DFT results

Li6V5O12 in P1, #1; HSE; calculated smallest direct band-gap energy E_g,dir 1.48 eV
La2PSe in R-3m, #166; r2SCAN+rVV10; CIE 1976 lightness 53; a* (CIELAB colour) -10; colour coordinate b* -11; colour coordinate C* (CIELAB) 14
Sr3Zn2Bi4 in C2/m, #12; r2SCAN+rVV10; N(E_F) 0.45 per eV per atom
Sc2RuAl in Fm-3m, #225; r²SCAN; N(E_F) 0.54 per eV per atom
Ba2OF2 in Ibam, #72; r²SCAN; Pugh's ratio B/G 2.80; v_l 3.43 km s⁻¹; v_t 1.68 km s⁻¹; mean sound velocity v_m 1.89 km s⁻¹; Debye temp. 196 K; minimum phonon thermal conductivity 0.46 W/(m·K)
HoPdGe in Imm2, #44; r²SCAN; ρλ product along the least favorable axis 51.6 ×10⁻¹⁶ Ω m²
Ba4Ir in I41/amd, #141; r²SCAN; magnetic moment 0.1 μB per atom
Si6O7Cl10 in P21/m, #11; r2SCAN+rVV10; ΔE_hull 17 meV per atom; atomization energy per atom 4.89 eV/atom; mass density 2.18 g/cm^3
TiVB3 in Cmcm, #63; r²SCAN; nearest-neighbour spacing d(B–B) 1.74 Å; first-neighbor distance r(V–B) 2.25 Å; first-neighbor distance r(Ti–B) 2.34 Å
NaSr2OsO6 in P21/c; r²SCAN; saturation magnetization 0.087 T; spin polarization at the Fermi level 100 %
Rb2SnF6 in P-3m1, #164; r²SCAN; EFG V_zz (Rb) -0.70 ×10²¹ V/m²; η of the EFG at Rb 0.00; Rb quadrupolar coupling constant C_Q (absolute value) 2.27 MHz; frequency of the uppermost Rb NQR line 1.14 MHz; EFG V_zz (Sn) 3.33 ×10²¹ V/m²; η of the EFG at Sn 0.00
CuCdCr4O8 in I-4m2, #119; r2SCAN+U shifted to the HSE06 gap; long-wavelength refractive index 2.27; optical dielectric constant 5.14; refractive index n (λ = 589 nm) 2.63; static electronic birefringence 0.167; birefringence value (Δn) at λ = 589 nm 0.442; optical absorption edge at 1 μm⁻¹ (direct transitions only) 2.29 eV
BeBrCl in Ima2, #46; r2SCAN+rVV10; Br quadrupolar coupling constant C_Q (absolute value) 163 MHz; frequency of the uppermost Br NQR line 82.3 MHz; EFG V_zz (Cl) -10.3 ×10²¹ V/m²; η of the EFG at Cl 0.11; Cl quadrupolar coupling constant C_Q (absolute value) 20.4 MHz; frequency of the uppermost Cl NQR line 10.2 MHz
CsK2ZrCl8 in P2/m; r2SCAN+rVV10; EFG V_zz (Cs) 2.20 ×10²¹ V/m²; η of the EFG at Cs 0.48; Cs quadrupolar coupling constant C_Q (absolute value) 0.182 MHz; frequency of the uppermost Cs NQR line 0.038 MHz; EFG V_zz (K) -1.30 ×10²¹ V/m²; η of the EFG at K 0.55
CaMg2AgIn4 in R-3m, #166; r²SCAN; ⟨q_Bader⟩(Ca) 1.31 e; ⟨q_Bader⟩(Mg) 1.40 e; ⟨q_Bader⟩(Ag) -0.38 e; ⟨q_Bader⟩(In) -0.93 e
LaPO4 in I41/amd; r²SCAN; band gap pressure coefficient 51.3 meV/GPa; calculated V(dE_g/dV) -6.05 eV; calculated V(∂E_g^dir/∂V) -6.05 eV; bulk modulus (K) 118 GPa [lab value: LaPO4 (P21/c): bulk modulus = 125 GPa (single crystal, high-pressure single-crystal X-ray diffraction)]